Formula, Symmetry, Case, Theory, Remark, Result, observed
zinc-blende AlN, -, "neutral Al vacancy, periodic cell with 54 atoms", r²SCAN, -, total magnetic moment per cell 3 μ_B; max. atomic spin moment m_s 0.480 μ_B, -
Ga3AsSb2, "I-4m2, tetragonal", -, PBEsol, -, a-axis lattice constant 4.223 Å; cell parameter along the c axis 17.82 Å; calculated density 5.512 g/cm^3; average nearest-neighbor distance 2.563 Å; shortest nearest-neighbor distance 2.507 Å, -
Ga2Al2PSb3, P-4m2, "neutral H interstitial, 32-atom cell", PBEsol, -, greatest distance moved by any host atom 0.677 Å, -
antifluorite Na2Te, -, "(110) surface, d_slab = 10.2 Å", PBEsol, -, E_vac − E_VBM 4.7 eV, -
ordered CdS0.5Te0.5, "P-4m2, tetragonal", -, Stillinger-Weber (force field), -, Hill-averaged shear modulus G_H 26.36 GPa; E_VRH 67.05 GPa; c11 79.15 GPa; c12 27.32 GPa; c13 36.77 GPa; c33 81.43 GPa, -
Sb4AsTe4Br, -, 2D sheet, r²SCAN, doubtful, CBM depth below vacuum 4.6 eV, -
ZrGeSi, C2/c, "(001) surface, 4.5 Å film", PBE, -, DOS within ~0.2 eV of E_F 0.683 states/eV per atom, -
intermetallic MnZn3, "P6_3/mmc, hexagonal", "(0001) surface, d_slab = 8.7 Å", AM05, doubtful: it includes the strain energy of another functional's geometry, specific surface energy 1.3 J/m², -
wurtzite CdS, -, "(11-20) surface, d_slab = 6.2 Å", PBEsol, -, E_vac − E_VBM 6.1 eV, CdS (P63mc): ionisation energy 7.26 eV (photoemission)
ordered WS0.5SeTe0.5, "P3m1, trigonal", -, r²SCAN+D3(BJ), -, a-axis lattice constant 3.321 Å; cell parameter along the c axis 13.15 Å, -
H2CrO2, "Cmc2_1, orthorhombic", "2D sheet, 2L", HSEsol, not the ground state, E_vac − E_VBM 3.7 eV, -
GeSi2N4, "Pm, monoclinic", "In dopant on a Ge site (site 2 of 2), 1 of 4 replaced", PBEsol, -, a-axis lattice constant 7.836 Å; length of lattice vector b 2.997 Å; cell parameter along the c axis 7.853 Å; avg. dopant–NN distance (4 neighbors) 2.005 Å; atomic volume change ΔΩ/Ω_0 3.470 %, -
ordered Ba0.5Sr0.5TiO3, "R3m, rhombohedral", -, PBE, -, a-axis lattice constant 5.653 Å; cell parameter along the c axis 13.93 Å; calculated density 5.386 g/cm^3; average nearest-neighbor distance 2.056 Å; mean interatomic distance between titanium and its 6 nearest neighbouring atoms 2.008 Å, -
ordered Ga0.25In0.75P0.25As0.75, "Amm2, orthorhombic", "neutral As interstitial, vs. pure elements, 32 atoms/cell", PBE, -, E_form 2.4 eV, -
ordered AlP0.75Sb0.25, "R3m, rhombohedral", "Zn dopant on an Al site (site 4 of 4), 1 of 16 replaced", PBEsol, doubtful, substitutional energy 0.5 eV, -
titanium germanide TiGe, "P6_3/mmc, hexagonal", "(0001) surface, d_slab = 7.6 Å", r²SCAN, -, E_vac − E_VBM 4.8 eV, -